- rutile stannic oxide (110) surface (space group P4₂/mnm), 6.8-Å-thick slab: HSE06@PBE IP 9.11 eV [measured: SnO2 (rutile, P42/mnm): ionisation energy = 8.5 eV]